{"formula": "ScInGe2Sb2Te8", "sg": "R3m", "xc": "LDA (VWN)", "remark": "doubtful: it includes the strain energy of another functional's geometry", "mixing energy relative to ScGeSbTe4 and InGeSbTe4 in the R3m structure [meV/atom]": 3.693}
{"formula": "MgO2", "sg": "Pa-3", "case": "Cl substituting for O, 6.25% Cl", "xc": "DFT (PBE)", "total magnetic moment per cell [Bohr magnetons]": 1, "largest single-site spin moment (m_max) [Bohr magnetons]": 0.545}
{"formula": "InGa3PAs2Sb", "sg": "Pmm2", "xc": "r2SCAN meta-GGA", "remark": "doubtful: it includes the strain energy of another functional's geometry", "mixing energy relative to In4PAs2Sb and Ga4PAs2Sb in the Pmm2 structure [meV/atom]": 0.357}
{"formula": "TaSSe", "sg": "P2_1/m", "case": "two-dimensional (2D) nanosheet, 3-layer", "xc": "r²SCAN+D3(BJ)", "calculated band gap Eg [eV]": 0.00, "measured": "bulk TaSSe (phase not stated): band gap 0 eV (a metal, no gap)"}
{"formula": "(110)-oriented MgIr2Si surface", "sg": "Fm-3m", "case": "t_film = 8.4 Å", "xc": "DFT (PBEsol)", "WF [eV]": 4.54}
{"formula": "InAlP2", "sg": "R3m", "case": "(11-20) surface, 6.0 Å film", "xc": "r2SCAN meta-GGA", "E_vac − E_VBM [eV]": 5.68}
{"formula": "MgLiP", "sg": "P-62m", "xc": "HSE06@PBE", "calculated lowest direct band-gap energy E_dir [eV]": 1.292}
{"formula": "Janus SnSSe", "sg": "P3m1", "xc": "r²SCAN+D3(BJ)", "calculated largest energy gap near the Fermi level [eV]": 1.051, "calculated electronic gap between occupied and empty levels [eV]": 1.051, "measured": "SnSSe (alloy, P-3m1): band gap 1.59 eV (nanostructure, diffuse reflectance)"}
{"formula": "HfZr4N5", "sg": "I4/m", "case": "(001) surface, 9.1 Å film", "xc": "vdW-DF-C09", "calculated band gap Eg [eV]": 0.00}
{"formula": "thortveitite-type cadmium pyroarsenate", "xc": "DFT (PBE)", "minimum distance between any two atoms [angstrom]": 1.708}
{"formula": "(001)-oriented tellurium surface", "sg": "Pm-3m", "case": "t_film = 19.2 Å", "xc": "DFT (PBEsol)", "WF [eV]": 4.72, "measured": "Te (phase not stated): work function 4.95 eV (listed as electronic, not thermal, work function)"}
{"formula": "TaSiC2", "sg": "P3m1", "case": "(11-20) surface, 6.4 Å film", "xc": "PET-OMAD-S (machine-learned potential)", "surface formation energy [J m⁻²]": 2.20}
{"formula": "Mg7CdS4Te2Se2", "sg": "Pm", "xc": "DFT (PBEsol)", "electron band mass [m_e]": 0.21}
{"formula": "(0001)-oriented SiGe surface", "sg": "R-3m", "case": "H-terminated 6.4 Å slab", "xc": "PET-OMat-S (machine-learned potential)", "surface formation energy with respect to the bulk and H2 molecules [J m⁻²]": 0.202}
{"formula": "ScIn5Y2N8", "sg": "Pm", "xc": "optB88-vdW", "remark": "doubtful", "directionally averaged hole effective mass (harmonic mean) [m_e]": 0.605}
{"formula": "InGaAl2Se6", "sg": "R3", "xc": "r2SCAN meta-GGA", "cell length a [angstrom]": 6.559, "cell length c [angstrom]": 17.70}